First-principles data

crystal  space group  case  expt.  functional  remark  average volume per atom [Å3/atom]
C4H5BrN2O  P-1  at a pressure of 3 GPa  C4H5BrN2O (P-1) at ambient pressure: volume 11.53 Å³/atom (293 K, diffraction)  rVV10  -  9
Cu3TeS3F  R3m  -  -  HSE06  -  19
barium gallium germanide Ba3Ga4Ge2  C2/m  -  -  PBEsol  -  28
Ti-Pt-Bi compound Ti3Pt4Bi4  I-42m  biaxial ε_∥ = +1%, (100) plane  -  PET-OMAD-S (machine-learned potential)  -  23
Cs2Mg2Zn6As3P3  C2  C2 configuration, 73% heteroatomic pairs  -  PET-OMat-S (machine-learned potential)  -  24
Ni-Cu compound Ni2Cu3  Immm  biaxial ε_∥ = +2%, (100) plane  -  HSE06  doubtful  12
Pb2Cd2S3Se  Pmm2  -  -  HSE06  -  31
Ta-W-Ti compound Ta2W3Ti2  R-3m  -  -  PBEsol  -  16
TaZr2TiN2  Amm2  -  -  SCAN  -  14
AuNCO  Pm  -  -  rev-vdW-DF2  -  15
barium yttrium manganese phosphide BaYMn4P4  P4/mmm  at a pressure of 4.5 GPa  -  r²SCAN  doubtful  16
Sn3SiC  Cm  -  -  r²SCAN  -  23